DFT results

Q: What does rVV10 give for a sheet of La2SeF2Cl2 (R-3m) (1 layer)?
A: The computed lowest direct bandgap is 2.542 eV.

Task: estimate the HSE result for the Pb5Se4Te(010) surface (Immm) (9.3 Å film).
Answer: computed lowest direct bandgap 1.237 eV

Task: estimate the MGGAC result for LiCdPSe4 (I-4).
Answer: computed lowest direct bandgap 3.044 eV

Q: What does HSE06@PBE give for a two-dimensional (2D) nanosheet of zirconium trisulphide (ZrS3) (P21/m) (2 layers)?
A: The computed lowest direct bandgap is 2.171 eV.
Measurements on bulk ZrS3 (ZrSe3 type, P21/m) find a smallest direct gap of 2.57 eV (single crystal, E perpendicular to b, optical absorption).

Task: estimate the HISS+SOC result for a slab model of the (110) surface of Na2KSb (about 8 Å thick, with Li for the outermost Na).
Answer: computed lowest direct bandgap 0.917 eV

Task: estimate the GGA-PBEsol result for a (11-20)-oriented surface of caesium hexafluorobromate (CsBrF6) (R-3m) (5.8 Å film).
Answer: computed lowest direct bandgap 4.046 eV

Q: What does HSE12s give for the PbPdF6(11-20) surface (R-3m) (11.0 Å film)?
A: The computed lowest direct bandgap is 3.963 eV.

Q: What does HSE give for the K2HOBr(100) surface (P21/m) (19.0 Å film)?
A: The computed lowest direct bandgap is 4.792 eV.

Q: What does MVS give for the (0001) surface of Pd2TeSe6 (P-31m) (4.8 Å film)?
A: The computed lowest direct bandgap is 0.514 eV.

Task: estimate the r²SCAN result for the (100) surface of ZnO (Pnma) (19.8 Å film).
Answer: computed lowest direct bandgap 1.299 eV
When bulk ZnO (adamantine, P63mc) is measured, the band gap is 3.3 eV (300 K).

Task: estimate the LDA (VWN) result for the Zn4MgO5(010) surface (Immm) (4.3 Å film).
Answer: computed lowest direct bandgap 1.171 eV
Measurements on Zn0.8Mg0.2O (alloy, Fm-3m) find a smallest direct gap of 4.73 eV (film, abstract says band gap).

Task: estimate the HSE result for Ga5PAs2Sb2 (I-4m2).
Answer: computed lowest direct bandgap 0.802 eV

Task: estimate the HSE result for a (100) film of K2CaBr4 (about 12 Å thick (on the ordered crystal's own axes), with I for the outermost Br).
Answer: computed lowest direct bandgap 4.987 eV

Task: estimate the HSE result for ZnHgS2 (Pna21).
Answer: computed lowest direct bandgap 1.708 eV

Q: What does HSEsol+SOC give for a (100)-oriented surface of cesium tetrafluoroarsenite (CsAsF4) (C2) (7.6 Å film)?
A: The computed lowest direct bandgap is 6.390 eV.

Q: What does HISS give for the RuAsSe(110) surface (P21/c) (8.2 Å film)?
A: The computed lowest direct bandgap is 1.054 eV.

Task: estimate the HISS result for the (010) surface of Pb5CdS6 (C2/m) (18.5 Å film).
Answer: computed lowest direct bandgap 1.378 eV

Task: estimate the r²SCAN+rVV10 result for the (11-20) surface of MgPb2S2Se (P-3m1) (8.1 Å film).
Answer: computed lowest direct bandgap 1.993 eV

Task: estimate the N12-SX result for the LiRbO(110) surface (Pnma) (9.2 Å film).
Answer: computed lowest direct bandgap 1.719 eV

Q: What does HSE06@PBE give for SiGe (C2/m)?
A: The computed lowest direct bandgap is 1.397 eV.

Task: estimate the GGA-PBEsol result for KHI2 (I4/mcm).
Answer: computed lowest direct bandgap 3.826 eV

Task: estimate the r²SCAN result for BaSiSe3 (C2/m).
Answer: computed lowest direct bandgap 2.753 eV

Task: estimate the HSE result for the AuSrSbTe3(010) surface (P21/m) (8.8 Å film).
Answer: computed lowest direct bandgap 1.380 eV

Q: What does HSE give for CoAuO2 (R-3m)?
A: The computed lowest direct bandgap is 2.428 eV.

Q: What does GGA-PBEsol give for potassium niobium oxide (KNbO3) (R-3)?
A: The computed lowest direct bandgap is 4.111 eV.

Task: estimate the HSE result for the AlGa2AsSe3(010) surface (Cm) (7.7 Å film) (remark: doubtful: the cells may differ in a second way, such as a distortion that only some of them made, so their differences needn't come from the stated change).
Answer: computed lowest direct bandgap 2.603 eV

Q: What does LDA give for the (110) surface of monoclinic AlNbO4 (C2/m) (7.2 Å film)?
A: The computed lowest direct bandgap is 3.752 eV.

Q: What does GGA-PBEsol give for SrLiAs (Pnma)?
A: The computed lowest direct bandgap is 0.991 eV.

Task: estimate the HSE result for a (11-20)-oriented surface of silver orthotellurate (Ag6TeO6) (R-3) (5.1 Å film).
Answer: computed lowest direct bandgap 1.237 eV

Task: estimate the EV93 result for the GaAuSe2(101) surface (P42/m) (8.8 Å film).
Answer: computed lowest direct bandgap 2.264 eV

Q: What does HSE03 give for silver metaborate (AgBO2) (C2/c)?
A: The computed lowest direct bandgap is 2.979 eV.

Q: What does PBEsol+U give for the TiGeO4(001) surface (P21/c) (4.9 Å film)?
A: The computed lowest direct bandgap is 2.876 eV.